DFT results

Q: What does MACE-MPA-0 (machine-learned potential) give for BaFe2ZrO6 (P4/mmm)?
A: The volume per atom is 12.1 Å^3/atom.

Task: estimate the GGA-PBE result for HfSiO4 (F-43m) ((001) in-plane biaxial strain of -0.8%).
Answer: volume per atom 23.3 Å^3/atom
Experimentally, unstrained HfSiO4 (I41/amd) has a volume of 10.73 Å³/atom (diffraction).

Task: estimate the PBE+D3(BJ) result for In2S3 (R-3m) (+2% [1-100] uniaxial strain).
Answer: volume per atom 22.3 Å^3/atom
Experimentally, unstrained In2S3 (R-3c) has a volume of 21.83 Å³/atom (diffraction).

Q: What does GGA-PBEsol give for B3 AlAs?
A: The volume per atom is 22.9 Å^3/atom.
In the lab, it shows a volume of 22.67 Å³/atom (diffraction).

Task: estimate the vdW-DF2 result for K2CdF2Cl2 (I4/mmm).
Answer: volume per atom 28.1 Å^3/atom

Q: What does r²SCAN give for AlB2-type LuB2 (P6/mmm)?
A: The volume per atom is 11.2 Å^3/atom.
Measurements on it find a volume of 11.26 Å³/atom (diffraction).

Q: What does SevenNet-l3i5 (machine-learned potential) give for InGaPSb (R3m) (+2.25% [0001] uniaxial strain)?
A: The volume per atom is 28.4 Å^3/atom.

Q: What does rigid-ion Morse (force field) give for Sr2TiSnO6 (Fm-3m)?
A: The volume per atom is 12.7 Å^3/atom.

Task: estimate the MACE-MPA-0 (machine-learned potential) result for Nb4VN5 (I4/mmm).
Answer: volume per atom 10.6 Å^3/atom

Q: What does GGA-PBE give for TiSe2 (P4_2/nmc) (at p = 4 GPa)?
A: The volume per atom is 20.7 Å^3/atom.
Measurements on TiSe2 (P-3m1) at ambient pressure find a volume of 21.60 Å³/atom (diffraction).

Q: What does SevenNet-l3i5 (machine-learned potential) give for PdNi2 (Immm)?
A: The volume per atom is 12.5 Å^3/atom.

Q: What does PET-MAD-S 1.6 (machine-learned potential) give for MoIn2B2 (Imm2)?
A: The volume per atom is 15.6 Å^3/atom.